Simulation summary

Within rev-vdW-DF2, a neutral vacant W site (VW) in 2H-WSe₂ (supercell of 24 atoms, under selenium-rich conditions) is found to have a formation energy E_f of 2.96 eV.
CaF2 (space group Pnma) was studied in DFT-PBE, where its volume equals 12.9 Å³ per atom. When CaF2 (Fm-3m) is measured, the volume is 13.59 Å³/atom (diffraction).
Within DFT-PBEsol, the (10-10) L11 PtAg surface (t_film = 4.9 Å) (remark: doubtful) is found to have a DOS near E_F (about ±0.2 eV) of 0.739 states/eV per atom.
Within DFT-PBEsol, a neutral vacant Ca site (VCa) in cubic CaPd₃O₄ (space group Pm-3n) (supercell of 32 atoms) is found to have a DOS near E_F (about ±0.4 eV) of 0.294 states/eV per atom.
Within DFT-PBEsol, a N-for-O substitution (NO) (3-fold site) in orthorhombic Rb₂Al₂As₂O₇ (space group Imm2) (7.14% N-doped) is found to have a total spin magnetic moment of the cell of 1 μB and a maximum atom-resolved spin moment of 0.555 μB.
Within DFT-r2SCAN, monoclinic Ti₂MoWH₂ (space group Cm) is found to have a DOS near E_F (about ±0.4 eV) of 0.574 states/eV per atom.
Within r2SCAN+D3(BJ), an ultrathin sheet of 3R-MoS₂ (space group R3m) (1L) is found to have a cleavage energy of 0.44 J/m2.
trigonal Ti₃Nb₃Al₂C₄ (space group P-3m1) was studied in DFT-PBE, where its DOS near E_F (about ±0.4 eV) equals 0.317 states/eV per atom.
Within DFT-PBE, a Mo-for-Ti substitution (MoTi) (next to 2 C and 4 N) in tetragonal Ti₅CN₄ (space group I4/m) (1 in every 15 substituted) is found to have a unit-cell edge length a of 6.752 angstrom, a lattice constant c of 4.267 angstrom, a mean dopant-site bond length (CN = 6) of 2.179 angstrom and a change in average atomic volume of 0.248 %.
The (110) surface of β-Sn (space group I41/amd) (4.2 Å film) was studied in DFT-PBE (remark: doubtful), where its DOS near E_F (about ±0.2 eV) equals 0.661 states/eV per atom.
Within DFT (LDA), the (0 1 0) orthorhombic PdAuSn₈ surface (space group C222) (t_film = 17.6 Å) is found to have a calculated E_g of 0.00 eV.
Within DFT-r2SCAN, a Zn-for-Al substitution (ZnAl) (next to 6 Al and 6 Ti) in r-TiAl₂ (1 in every 16 substituted) is found to have a DOS near E_F (about ±0.4 eV) of 0.424 states/eV per atom.
Within SevenNet-l3i5 (machine-learned potential), the (1 0 0) loellingite FeAs₂ surface (t_film = 13.1 Å) is found to have a surface energy of 1.51 J/m2.
the (11-20) hexagonal Sr₂AgAuBi₂ surface (space group P-6m2) (t_film = 7.4 Å) was studied in DFT-PBE (remark: doubtful), where its E_vac − E_F equals 3.89 eV.
the (10-11) rhombohedral Au₄Ag surface (space group R-3m) (t_film = 10.1 Å) was studied in EAM (force field), where its surface energy equals 1.09 J/m2.
The (001) surface of strontianite (SrCO3) (space group Pnma) (4.3 Å film) was studied in MACE-MPA-0 (machine-learned potential), where its surface energy equals 0.64 J/m2.
Within DFT (LDA), Sc2AlInN4 (space group Pmm2) is found to have an enthalpy of formation of -1.45 eV/atom.
orthorhombic GeSi₇ (space group Amm2) was studied in DFT-PBEsol, where its calculated maximum gap around the Fermi energy equals 0.384 eV and its calculated gap between the highest occupied and lowest unoccupied levels equals 0.384 eV.
Within DFT-r2SCAN, the (11-20) surface of NiAgIn (space group P3m1) (8.9 Å film) is found to have a surface energy of 0.91 J/m2.
A sheet of InGaS2 (space group R3m) (3 layers) was studied in PBE+D3(BJ), where its reciprocal of the direction-averaged inverse hole effective mass equals 3.081 m_e.
Li3PSe2S2 (space group Fmm2) was studied in DFT (LDA), where its reciprocal of the direction-averaged inverse hole effective mass equals 0.953 m_e, its Hill shear modulus equals 10.96 GPa, its modulus of elasticity (Hill average) equals 29.77 GPa, its Γ-point frequency of the computational cell's topmost phonon branch equals 519.6 cm-1, its mixing enthalpy with respect to I-42m Li₃PS₄ and I-42m Li₃PSe₄ equals 4.229 meV/atom and its Poisson's ratio (Voigt–Reuss–Hill average) equals 0.358.
the (0 1 0) orthorhombic VMo₃ surface (space group Cmmm) (t_film = 6.6 Å) was studied in DFT-PBE, where its calculated E_g equals 0.00 eV.
Within DFT-PBEsol, a Si-for-Ga substitution (SiGa) in tetragonal Nb₃Ga₂ (space group P4/mbm) (25% Si-doped) is found to have a DOS near E_F (about ±0.4 eV) of 0.395 states/eV per atom.
Within SevenNet-0 (machine-learned potential), K2Na5AgSe4 (space group Cm) is found to have a bulk modulus B of 22 GPa.